compound  space group  system  theory  remark  result  experiment
Sc8PdCu2  C2/m  (110) surface, 13.4 Å film  r2SCAN meta-GGA  -  mean distance to the closest neighbouring atom 2.625 angstrom; geometric slab thickness excluding atomic radii 12.86 angstrom; shortest interatomic distance 2.540 angstrom  -
In8Te3Se2S3  Cm, No. 8  neutral Se vacancy (site 1 of 2), 48-atom cell, μ_i = μ_i(pure element)  r2SCAN meta-GGA  -  formation enthalpy 1.0 eV  -
BaPt4Si4  I4/m, No. 87  -  MACE-MPA-0 (machine-learned potential)  -  cell volume per atom 19 Å³/atom  -
TiAg4  I4/m  (100) surface, 6.4 Å film  HSEsol  -  mean density of states in a window of roughly ±0.2 eV centred on E_F 0.632 states/eV per atom  -
IrF4  Fdd2  -  r2SCAN meta-GGA  -  cell volume per atom 13 Å³/atom  -
Hf4C2SiGe  P-6m2  (11-20) surface, 8.1 Å film  HSE06 hybrid DFT  doubtful: it includes the strain energy of another functional's geometry  surface energy 2.3 J/m^2  -
Hg3Se2Te  Pmm2  neutral Se vacancy (site 2 of 3), 24-atom cell, from the pure elements  r²SCAN+SOC  -  formation enthalpy 1.4 eV  -
Ti3Ni2Si4 (001) surface  C2/m, No. 12  slab thickness = 6.8 Å  AM05  doubtful: it includes the strain energy of another functional's geometry  surface energy 2.2 J/m^2  -
Ti2TaMn  P4/mmm, No. 123  substitutional Mo on the Ti site, substituted fraction x = 1/16  HSE06 hybrid DFT  -  mean density of states in a window of roughly ±0.4 eV centred on E_F 0.569 states/eV per atom  -
LaCo2SiN  Cmcm, No. 63  -  MACE-MPA-0 (machine-learned potential)  -  cell volume per atom 14 Å³/atom  -
Cs3Au2I  P4/mmm  -  GGA-PBEsol  -  ε_∞ (isotropic average) 4.806; long-wavelength refractive index n_∞ averaged over polarisation directions 2.192  -
Rh2CoAl (110) surface  Fm-3m, No. 225  slab thickness = 8.3 Å  r2SCAN meta-GGA  -  surface energy 2.0 J/m^2  -
CsO3Cl (11-20) surface  R3m, No. 160  slab thickness = 6.3 Å  r2SCAN meta-GGA  -  calculated smallest direct gap 6.026 eV  -
Sc3Pt4In  R-3m, No. 166  neutral Sc vacancy (14-fold site), 32-atom supercell  r2SCAN meta-GGA  -  mean density of states in a window of roughly ±0.4 eV centred on E_F 0.481 states/eV per atom  -
Bi2Ge3O9  P63/m  Ni substituting for Ge, 1 in 6  GW (G₀W₀@r²SCAN)  doubtful  calculated largest eigenvalue gap in the neighborhood of the Fermi level 1.521 eV; calculated energy gap between occupied and unoccupied states 1.521 eV  -
Sc4SiSe3  I4/mmm  neutral Si-on-Se antisite (site 2 of 2), 32-atom cell  GGA-PBEsol  -  mean density of states in a window of roughly ±0.4 eV centred on E_F 0.341 states/eV per atom  -
Sr2SiO4  Fddd  (010) surface, 10.2 Å film  HSE06 hybrid DFT  -  calculated smallest direct gap 3.929 eV  -
Cd6S2SeTe3  P3m1  neutral Cd vacancy (site 6 of 6), 36-atom cell  DD-RSH-CAM  -  calculated energy gap between occupied and unoccupied states 0.000 eV; net spin magnetisation per cell 0.000 μB; maximum site-projected spin moment 0.006 μB  -
SnBiSbTe4  -  neutral Te on the Sb site in a sheet, 28-atom supercell  HSE06 hybrid DFT  doubtful: a missing or small moment may come from starting with too little spin, or none  WF 4.7 eV  -
AgBiOSe  P4/nmm  (101) surface, 11.0 Å film  N12  doubtful: it includes the strain energy of another functional's geometry  surface energy 0.5 J/m^2  -
CaMnFeSi2 (100) surface  I-4m2, No. 119  slab thickness = 3.8 Å  HISS  doubtful  net spin moment 1.4 μB/atom  -
MgZn3S4  P-43m, No. 215  -  GGA-PBEsol  -  calculated largest eigenvalue gap in the neighborhood of the Fermi level 2.299 eV; calculated energy gap between occupied and unoccupied states 2.299 eV  Zn0.75Mg0.25S (alloy, P63mc): band gap = 3.95 eV (film, 300 K, optical transmission)
La3YPt8  Cm, No. 8  -  r²SCAN+SOC  doubtful: the average over energy may be far from the value at the Fermi level itself, and can even change the other way  mean density of states in a window of roughly ±0.4 eV centred on E_F 0.477 states/eV per atom  -
Ta2MoPd (110) surface  P4/mmm, No. 123  slab thickness = 11.4 Å  EAM (force field)  -  surface energy 1.9 J/m^2  -